CaPbF4 (R-3m) | DFT-PBEsol (remark: without LO-TO splitting) | highest Γ-point phonon frequency 323 cm^-1
SnO2 (Fd-3m), on the lattice of TiO2 | DFT (LDA) (remark: without LO-TO splitting) | highest Γ-point phonon frequency 1266 cm^-1; vs lab value: unstrained SnO2 (rutile (cassiterite), P42/mnm): highest zone-centre phonon 773 cm⁻¹ (Raman)
InLiO (No. 123), +1% equibiaxial strain in (001) | MACE-MPA-0 (machine-learned potential) (remark: without LO-TO splitting) | highest Γ-point phonon frequency 361 cm^-1
WTeO, 2D form | PET-OMAD-S (machine-learned potential) (remark: without LO-TO splitting) | highest Γ-point phonon frequency 571 cm^-1
cubic BaZrO3 (No. 221), under an applied pressure of 12 GPa | PET-OMat-S (machine-learned potential) (remark: without LO-TO splitting) | highest Γ-point phonon frequency 557 cm^-1; vs lab value: BaZrO3 (cubic perovskite, Pm-3m) at ambient pressure: highest zone-centre phonon 520 cm⁻¹ (ceramic, IR spectroscopy)
Mg4SSe2Te (Cm) | PET-OMAD-S (machine-learned potential) (remark: without LO-TO splitting) | highest Γ-point phonon frequency 324 cm^-1
ordered Hf0.5Ti0.5Ge (No. 51) | DFT (LDA) (remark: without LO-TO splitting) | highest Γ-point phonon frequency 277 cm^-1
brucite-type H2NiO2, +1.5% equibiaxial strain in (0001) | vdW-DF-C09 (remark: without LO-TO splitting) | highest Γ-point phonon frequency 3454 cm^-1; vs lab value: unstrained H2NiO2 (P-3m1): highest zone-centre phonon 3639 cm⁻¹ (powder, 295 K, infrared absorption)
MgCd2O3 (No. 164), +1% equibiaxial strain in (0001) | DFT-PBE (remark: without LO-TO splitting) | highest Γ-point phonon frequency 471 cm^-1
ordered InGa0.5Al0.5O3 (No. 187) | MACE-MPA-0 (machine-learned potential) (remark: without LO-TO splitting) | highest Γ-point phonon frequency 685 cm^-1
Zr4CP4 (I4/mmm), -0.75% biaxial strain in the (001) plane | DFT-PBEsol (remark: without LO-TO splitting) | highest Γ-point phonon frequency 423 cm^-1
ordered In0.25Ga0.75As0.25Sb0.75 (No. 160) | PET-OMAD-S (machine-learned potential) (remark: without LO-TO splitting) | highest Γ-point phonon frequency 218 cm^-1
tetrataenite (NiFe), under an applied pressure of 9 GPa | EAM (force field) (remark: without LO-TO splitting) | highest Γ-point phonon frequency 336 cm^-1
ordered W0.5Mo0.5Se1.75Te0.25 (No. 156) | PBE+D3(BJ) (remark: without LO-TO splitting) | highest Γ-point phonon frequency 346 cm^-1
MoSeTe, 2D form, biaxially strained in plane by +3% | DFT-PBEsol (remark: without LO-TO splitting) | highest Γ-point phonon frequency 318 cm^-1
ThLa (No. 221), same cell size and shape as ThDy | DFT-PBEsol (remark: without LO-TO splitting) | highest Γ-point phonon frequency 84 cm^-1
SiO2 (No. 5) | DFT-PBE (remark: without LO-TO splitting) | highest Γ-point phonon frequency 1165 cm^-1; vs lab value: SiO2 (P42/mnm): highest zone-centre phonon 966.2 cm⁻¹ (Raman)
ordered Sc0.5Al0.5YN2 (No. 111) | DFT-PBE (remark: without LO-TO splitting) | highest Γ-point phonon frequency 594 cm^-1
C15 ZrMo2 (Fd-3m) | DFT-PBEsol (remark: without LO-TO splitting) | highest Γ-point phonon frequency 334 cm^-1
LaAl6 (No. 221) | DFT-PBEsol (remark: without LO-TO splitting) | highest Γ-point phonon frequency 586 cm^-1
In3AlGa2N6 (P31m) | PET-OMAD-S (machine-learned potential) (remark: without LO-TO splitting) | highest Γ-point phonon frequency 688 cm^-1
rock-salt SnS | DFT-PBEsol (remark: doubtful; without LO-TO splitting) | highest Γ-point phonon frequency 39 cm^-1
rhombohedral LaOF (No. 166) | DFT-PBEsol (remark: without LO-TO splitting) | highest Γ-point phonon frequency 454 cm^-1
Rb2Sr8Si3S5 (No. 42) | MACE-MPA-0 (machine-learned potential) (remark: without LO-TO splitting) | highest Γ-point phonon frequency 349 cm^-1
ordered Mg0.2Zn0.8O (No. 8) | rigid-ion Morse (force field) (remark: without LO-TO splitting) | highest Γ-point phonon frequency 652 cm^-1
W2NbSi6 (No. 69) | SevenNet-0 (machine-learned potential) (remark: without LO-TO splitting) | highest Γ-point phonon frequency 340 cm^-1
AlBNP (No. 187), shear strain of +1.5% between the [1-100] and [11-20] directions | DFT (LDA) (remark: without LO-TO splitting) | highest Γ-point phonon frequency 1056 cm^-1
1T-TiSe2 (No. 164), -0.8% equibiaxial strain in (0001) | DFT (LDA) (remark: without LO-TO splitting) | highest Γ-point phonon frequency 320 cm^-1
ScSbSe2Te, 2D form | DFT (LDA) (remark: without LO-TO splitting) | highest Γ-point phonon frequency 260 cm^-1
ordered AlP0.2As0.8 (No. 160) | DFT-PBEsol (remark: without LO-TO splitting) | highest Γ-point phonon frequency 434 cm^-1
Ga3As2Sb (No. 44), (100) in-plane biaxial strain of -3%, no out-of-plane cell relaxation | DFT-PBEsol (remark: without LO-TO splitting) | highest Γ-point phonon frequency 291 cm^-1
zinc-blende SiGe (F-43m), -1% biaxial strain in the (001) plane | DFT-PBE (remark: without LO-TO splitting) | highest Γ-point phonon frequency 403 cm^-1; vs lab value: Si0.5Ge0.5 (diamond-type random alloy, Fd-3m): highest zone-centre phonon 490 cm⁻¹ (film, 300 K, Raman scattering)